Compound, Symmetry, System, experiment, Method, Result
Bi₂O₂Se (bismuth oxyselenide), I4/mmm, -1.5% [100] uniaxial strain, unstrained Bi2O2Se (I4/mmm): volume 18.49 Å³/atom (diffraction), DFT (LDA), mean atomic volume 18.0 Å³ per atom
AgCuHgHfS₄, I4̄, -, -, PET-OMAD-S (machine-learned potential), incompressibility 69 GPa